formula	symmetry	system	theory	remark	result	experiment
Ta4Au	Fmmm	+1.6% biaxial strain in the (001) plane, other dimensions held	optB88-vdW	-	electronic DOS in a window of about ±0.2 eV centered on the Fermi energy 0.973 states/eV per atom	-
Pt3NiMgS5O3	Cm	-	r²SCAN+rVV10	-	V/N 16.4 Å³ per atom	-
epsilon-cobalt	P4132	(001) in-plane biaxial strain of -1.2%	EAM (force field)	-	V/N 11.4 Å³ per atom	unstrained Co (Fm-3m): volume = 11.13 Å³/atom (291 K, diffraction)
TlPbI2Br	Pmmm	at 0.5 GPa	PBEsol	doubtful	electron effective mass m* 0.53 mₑ	-